Simulation summary

Crystal  Symmetry  Case  Theory  Remark  Result  experimental value
AuCl  -  2D sheet, +0.5% biaxial strain in its plane  HSE06  -  conduction band minimum below the vacuum level 3.08 eV  -
TiZr2HfO8  #3  P2 order with 25% unlike pairs  PBE0  doubtful: it includes the strain energy of another functional's geometry  energy difference ΔE with respect to the C222 arrangement having 100% dissimilar-atom pairs 0.310 meV atom⁻¹  -
hexagonal Sb2Te  P-3m1  -  PBE+D3(BJ)  -  calculated bandgap 0.00 eV  -
MgO  -  -  LDA  -  average volume per atom 9.0 Å³ per atom  volume = 9.34 Å³/atom (296 K, diffraction)